DFT results

SiOI2 in Cmc21 by r2SCAN+rVV10 → volume per atom 35.6 Å³ per atom
NaWO3 in Pm-3m by r2SCAN+rVV10 → volume per atom 11.6 Å³ per atom; vs experiment: volume = 11.41 Å³/atom (diffraction)
tetragonal intermetallic HfFe2Pd5 in P4/mmm by r²SCAN → density ρ 11.52 g/cm3, energy relative to the most stable decomposition products 35 meV per atom, atomisation energy per atom 4.99 eV atom⁻¹, electronic density of states at the Fermi level N(EF) 0.52 per eV per atom
Co4ZnAl3 in Im-3m by r²SCAN → enthalpy of formation -0.37 eV atom⁻¹
rhombohedral potassium thallium oxide (KTlO2) in R-3m by r2SCAN+rVV10 → calculated lowest direct bandgap 1.44 eV
trigonal SbAs2 in P-3m1 by r²SCAN → volume per atom 25.6 Å³ per atom
MgZnSn in F-43m by r²SCAN → enthalpy of formation -0.12 eV atom⁻¹
orthorhombic Cu(NO3)2 in Cmce by r2SCAN+rVV10 → site magnetic moment (max.) 0.64 μ_B, magnetization 0.00 T, energy advantage of parallel spin alignment over the best alternative arrangement -38 meV per magnetic atom
tetragonal potassium molybdenum chloride (K2MoCl6) in I4/mmm by r2SCAN linear response → spin-wave bandwidth (linear response) 10 meV, paramagnetic Curie temperature θp from linear-response theory -41 K, magnon velocity from linear response 7.9 km/s
monoclinic lutetium tungsten molybdenum oxide (Lu4W3Mo3O24) in C2 by r²SCAN → volume per atom 12.9 Å³ per atom
monoclinic beryllium iron oxide (Be6Fe2O9) in Cm by r2SCAN+U → density ρ 3.74 g/cm3, energy relative to the most stable decomposition products 175 meV per atom
tetragonal zirconium titanium nitride (ZrTi4N4) in I4/m by r²SCAN → bulk modulus 243 GPa
orthorhombic LuSCl in Pmmn by HSE06 with spin-orbit coupling → calculated energy gap 3.81 eV
cubic actinium nickel iron oxide (Ac2NiFeO6) in Fm-3m by r²SCAN → density ρ 9.08 g/cm3, atomisation energy per atom 5.98 eV atom⁻¹, electronic density of states at the Fermi level N(EF) 0.03 per eV per atom
cubic cesium rubidium palladium iodide (CsRbPdI6) in F-43m by HSEsol → volume per atom 39.3 Å³ per atom
trigonal iron niobium telluride (FeNbTe2) in P3m1, double counting: fixed, kelvin: 600 by PBEsol+DMFT at 600 K with a fixed double counting → smaller of the magnetic-ion shares of the valence and conduction band edge states in DMFT, taken as 0 when no gap exists or a wide band sets it 0.0 %
cubic perovskite CsCaCl3 in Pm-3m by GGA-PBE → volume per atom 32.7 Å³ per atom
orthorhombic lithium iron chloride (LiFe2Cl6) in Fdd2 by r2SCAN+rVV10 → enthalpy of formation -1.39 eV atom⁻¹
orthorhombic cesium potassium sulfide (CsKS3) in Cmc21 by r2SCAN+rVV10 → density ρ 2.99 g/cm3, energy relative to the most stable decomposition products -2 meV per atom, atomisation energy per atom 3.18 eV atom⁻¹
tetragonal AgPO3 in I41 by GGA-PBE → density ρ 2.20 g/cm3, atomisation energy per atom 4.57 eV atom⁻¹
Cs2Ca2BrCl5 in P4/m by G0W0 with spin-orbit coupling → calculated energy gap 8.20 eV
cubic potassium platinum thallium hydride (KPtTlH6) in F-43m by r2SCAN with spin-orbit coupling → VB-edge spin splitting Δv from r2SCAN 234 meV, conduction-band-edge spin splitting calculated with r²SCAN 8 meV, Rashba parameter at the conduction band minimum (r2SCAN) 0.24 eV Å, uniaxial spin fraction at the CB edge (r2SCAN) 50 %, r²SCAN-calculated overall uniaxial share of spin polarisation at the conduction band edge 33 %
rhombohedral intermetallic Sc3Pt2 in R-3 by r²SCAN → density ρ 8.64 g/cm3, energy relative to the most stable decomposition products 42 meV per atom, atomisation energy per atom 5.80 eV atom⁻¹, electronic density of states at the Fermi level N(EF) 1.04 per eV per atom
CsCr3As3 in P21/m by r2SCAN+rVV10 → enthalpy of formation -0.31 eV atom⁻¹